SevenNet-l3i5 (machine-learned potential) predicts that NaSb (sodium antimonide) (space group #194) (initial structure: NiAs type) has a volume of 29.0 Å³/atom. Experimentally, NaSb (P21/c) has a volume of 29.80 Å³/atom (diffraction).

MACE-MPA-0 (machine-learned potential) predicts that Sc2Ba2CuO6 (space group I4/mmm) has a volume of 15.3 Å³/atom.

rigid-ion Morse (force field) gives SnSiO4 (space group P-6m2) a volume of 22.5 Å³/atom.

PET-OMAD-S (machine-learned potential) predicts that orthorhombic WSnO₄ ((100) in-plane biaxial strain of -1%) has a volume of 13.4 Å³/atom. As measured, unstrained WSnO4 (Pnna) has a volume of 13.65 Å³/atom (diffraction).

r²SCAN predicts that WMo₃N₄ (tungsten molybdenum nitride) (space group #164) (under uniaxial strain of -1.5% in the [0001] direction) has a volume of 10.0 Å³/atom.

GGA-PBEsol gives TiGe₃O₈ (space group #12) ((010) in-plane biaxial strain of -1%) a volume of 9.6 Å³/atom.

PBE+D3(BJ) gives As4S3Se3 (space group Cm) (-1.5% biaxial strain in the (100) plane) a volume of 21.2 Å³/atom.

r²SCAN predicts that GaY₃N₄ (gallium yttrium nitride) (space group #215) has a volume of 16.4 Å³/atom.

GGA-PBE predicts that B3 BeS (under uniaxial strain of -2% in the [001] direction) has a volume of 14.4 Å³/atom.

PET-OMat-S (machine-learned potential) predicts that RuAl2 (space group I4/mmm) (at 15 GPa) has a volume of 13.0 Å³/atom.

MACE-MPA-0 (machine-learned potential) gives C14 Laves phase TiFe2 (space group P63/mmc) (+1% uniaxial strain along [11-20]) a volume of 13.0 Å³/atom. Measurements on unstrained TiFe2 (P63/mmc) find a volume of 12.89 Å³/atom (diffraction).

PET-OMat-S (machine-learned potential) gives Hf₃Zr₂C₄N (space group #8) a volume of 12.6 Å³/atom.

MACE-MPA-0 (machine-learned potential) predicts that Au3Ag2Cu2Sn2 (space group P3m1) has a volume of 18.0 Å³/atom.

SevenNet-l3i5 (machine-learned potential) predicts that CsVBr3 (space group P63/mmc) has a volume of 34.3 Å³/atom. Experimentally, CsVBr3 (P63/mmc) has a volume of 31.36 Å³/atom (diffraction).

GGA-PBEsol gives Cs₂SnI₆ double perovskite ((001) in-plane biaxial strain of -2%) a volume of 42.1 Å³/atom. Experiment gives unstrained Cs2SnI6 (Fm-3m) a volume of 43.67 Å³/atom (293 K, diffraction).

r²SCAN gives SnTa₃CGe₃ (space group #8) a volume of 16.2 Å³/atom.